{"formula": "NbMnNiAl", "sg": "F-43m", "case": "on the lattice of NbMnIrAl", "xc": "HSE06 hybrid DFT", "total magnetic moment per atom [μB/atom]": 0.85}
{"formula": "CdHfN2", "sg": "I41/amd", "case": "on the lattice of ZnHfN2", "xc": "DFT (PBEsol)", "strong-absorption onset (α = 10 μm⁻¹) [eV]": 2.966, "optical reflectance for 589 nm light [%]": 30.15, "589 nm refractive index": 3.436, "extinction coefficient at 589 nm": 0.000, "193 nm refractive index": 2.173, "extinction coefficient at 193 nm": 1.514}
{"formula": "C26H8Br2F14N2O4", "sg": "P-1, triclinic", "xc": "OFR2", "remark": "doubtful", "electron effective mass m* [m_e]": 3.91}
{"formula": "Ce2AgAuSi2", "sg": "P3m1", "xc": "r2SCAN meta-GGA", "total magnetic moment per atom [μB/atom]": 0.34}
{"formula": "Cd6Si2NF", "sg": "Fm-3m, cubic", "case": "using the Ca6Si2NF cell parameters", "xc": "HLE17", "electronic density of states near the Fermi level (within about 0.2 eV) [states/eV per atom]": 0.424}
{"formula": "Ag2Li2TiS4", "sg": "I-42m", "xc": "HSE06 hybrid DFT", "computed VBM–CBM gap [eV]": 2.94}
{"formula": "CuSnZn2O4", "sg": "Imm2, orthorhombic", "case": "P = 4 GPa", "xc": "PBEsol+DMFT", "highest long-lived on-site d-electron moment in the paramagnetic (PM) phase [μ_B]": 0.856, "maximum instantaneous local moment of a d shell [μ_B]": 0.951}
{"formula": "Cu3Co4Ni5", "sg": "Pmm2, orthorhombic", "case": "P = 15 GPa", "xc": "r2SCAN meta-GGA", "unit-cell edge length a [Å]": 3.367, "unit-cell parameter b [Å]": 3.493, "cell parameter along the c axis [Å]": 10.43, "ρ [g/cm^3]": 9.745, "average nearest-neighbour interatomic distance [Å]": 2.410, "minimum distance from Co to its nearest neighbors [Å]": 2.396}
{"formula": "lutetium pyrosilicate", "sg": "C2/m, monoclinic", "case": "P = 1.5 GPa", "xc": "HSE06 hybrid DFT", "electron effective mass m* [m_e]": 0.47}
{"formula": "SrZrIrAl", "sg": "F-43m, cubic", "xc": "r2SCAN meta-GGA", "hole effective mass (harmonic mean over directions) [m_e]": 0.365, "G_Hill [GPa]": 20.58, "polycrystalline Young's modulus (Hill) [GPa]": 58.23, "elastic modulus C11 [GPa]": 170.8, "elastic modulus C12 [GPa]": 84.97}
{"formula": "V4O9", "sg": "Pnma, orthorhombic", "case": "+1.5% [010] uniaxial strain, lateral dimensions fixed", "xc": "r2SCAN meta-GGA", "remark": "doubtful: the average over energy may be far from the value at the Fermi level itself, and can even change the other way", "electronic density of states near the Fermi level (within about 0.4 eV) [states/eV per atom]": 0.176}
{"formula": "Fr2NiH4", "sg": "I4/mmm, tetragonal", "xc": "HSE06 hybrid DFT", "average volume per atom [Å³/atom]": 24.6}
{"formula": "C17H10N5O8Te4", "sg": "P-1, triclinic", "xc": "HSE06+D3(BJ)", "remark": "doubtful: the cell isn't fully relaxed", "computed direct gap E_g,dir [eV]": 1.335, "hole effective mass (harmonic mean over directions) [m_e]": 1.010, "G_Hill [GPa]": 5.03, "polycrystalline Young's modulus (Hill) [GPa]": 13.47, "Voigt-Reuss-Hill Poisson ratio ν_VRH": 0.339}
{"formula": "WAsS5", "sg": "C2/c, monoclinic", "xc": "HSE06 hybrid DFT", "average volume per atom [Å³/atom]": 22.5}
{"formula": "Fe3Zn", "sg": "Immm, orthorhombic", "xc": "r2SCAN meta-GGA", "average volume per atom [Å³/atom]": 12.2}
{"formula": "InGa3Tl4Se8", "sg": "P3m1, trigonal", "case": "+1% (0001) biaxial strain", "xc": "optPBE-vdW", "average volume per atom [Å³/atom]": 30.5}
{"formula": "GdPt3Ge", "sg": "P4mm, tetragonal", "xc": "r2SCAN meta-GGA", "bulk elastic modulus [GPa]": 132}
{"formula": "MnRhAs", "sg": "P-62m, hexagonal", "case": "120° spin structure", "xc": "AM05", "electronic density of states near the Fermi level (within about 0.2 eV) [states/eV per atom]": 0.923, "largest local spin magnetic moment μ_spin [μ_B]": 3.250, "energy relative to the solution from a ferromagnetic initial guess [meV per Mn atom]": 200.3, "measured": "MnRhAs (P-62m): ordered moment = 3.55 μB (for Mn, roughly, at 6 K, by neutron diffraction)"}
{"formula": "La2NAs", "sg": "P4/mmm", "xc": "MACE-MPA-0 (machine-learned potential)", "bulk elastic modulus [GPa]": 76}
{"formula": "Y3Co3Sn", "sg": "Cmcm, orthorhombic", "xc": "HSE06 hybrid DFT", "remark": "doubtful: the cell isn't fully relaxed", "average volume per atom [Å³/atom]": 21.9}
{"formula": "In3Al2P5", "sg": "C2/m", "xc": "DFT (PBEsol)", "electronic density of states near the Fermi level (within about 0.2 eV) [states/eV per atom]": 0.437}
{"formula": "Ti3VCN", "sg": "Amm2", "xc": "r2SCAN meta-GGA", "computed VBM–CBM gap [eV]": 0.00}
{"formula": "VSn3S7Se", "sg": "P3m1, trigonal", "xc": "DFT-LDA", "computed VBM–CBM gap [eV]": 0.00}
{"formula": "HfZr5C3N3", "sg": "Cm, monoclinic", "xc": "DFT-LDA", "remark": "doubtful: it includes the strain energy of another functional's geometry", "ΔH_f [eV/atom]": -1.57}
{"formula": "LaAg7O12", "sg": "Im-3, cubic", "xc": "MACE-MPA-0 (machine-learned potential)", "average volume per atom [Å³/atom]": 12.7}
{"formula": "Cd6HgS7", "sg": "R3m", "xc": "PET-OMAD-S+D3(BJ) (machine-learned potential)", "bulk elastic modulus [GPa]": 65}
{"formula": "tin monosulfide", "sg": "P6_3/mmc, hexagonal", "xc": "DFT-LDA", "average volume per atom [Å³/atom]": 23.0, "measured": "SnS (Pnma): volume = 24.19 Å³/atom (diffraction)"}
{"formula": "NbMoAl6", "sg": "P4/mmm, tetragonal", "xc": "optB88-vdW", "average volume per atom [Å³/atom]": 15.6}
{"formula": "Rh3Co2", "sg": "R-3m, rhombohedral", "xc": "r2SCAN meta-GGA", "ΔH_f [eV/atom]": 0.05}
{"formula": "magnesium hexafluorotitanate", "sg": "P-31c, trigonal", "case": "-3% axial strain in the [0001] direction", "xc": "r2SCAN meta-GGA", "strain energy per atom [meV/atom]": 3.942, "stress along the uniaxial loading direction (positive for tension) [GPa]": -3.127}
{"formula": "CaMn2As2", "sg": "P4/nmm, tetragonal", "xc": "DFT (PBEsol)", "remark": "not the ground state", "ΔH_f [eV/atom]": -0.36}
{"formula": "AgZn5", "sg": "P4/mmm, tetragonal", "xc": "DFT (PBEsol)", "bulk elastic modulus [GPa]": 95}